Measurements on Bi2WO6 (Pca21) find a formation enthalpy of -1441 kJ/mol (oxide-melt solution calorimetry).
Task: estimate the HSEsol result for russellite BWO.
Answer: formation energy -1.71 eV per atom